BLYP predicts that tetragonal scheelite BVO has a V/N of 14 Å³/atom. In the lab, BiVO4 (Pbcn) shows a volume of 13.44 Å³/atom (diffraction).
revPBE+D3 gives copper hydride in P6_3mc a V/N of 7 Å³/atom. As measured, it has a volume of 8.36 Å³/atom (diffraction).
HSEsol gives B1 tantalum carbide a V/N of 11 Å³/atom. When TaC (Fm-3m) is measured, the volume is 11.04 Å³/atom (diffraction).
r2SCAN+D4 gives NbAu2 in P6/mmm a V/N of 17 Å³/atom. In experiments on it, the volume is 16.69 Å³/atom (diffraction).
PBE predicts that orthorhombic strontium plumbate in Pnma has a V/N of 15 Å³/atom. Experimentally, it has a volume of 14.54 Å³/atom (diffraction).
r²SCAN predicts that scheelite-type SrMoO4 in I41/a has a V/N of 15 Å³/atom. Measurements on it find a volume of 14.64 Å³/atom (298 K, diffraction).
revPBE predicts that strontium yttrium niobate in P2_1/c has a V/N of 15 Å³/atom. In the lab, Sr2YNbO6 (P21/c) shows a volume of 14.05 Å³/atom (293 K, diffraction).
PBEsol predicts that rynersonite (calcium metatantalate) has a V/N of 12 Å³/atom. Measurements on CaTa2O6 (Pnma) find a volume of 12.41 Å³/atom (diffraction).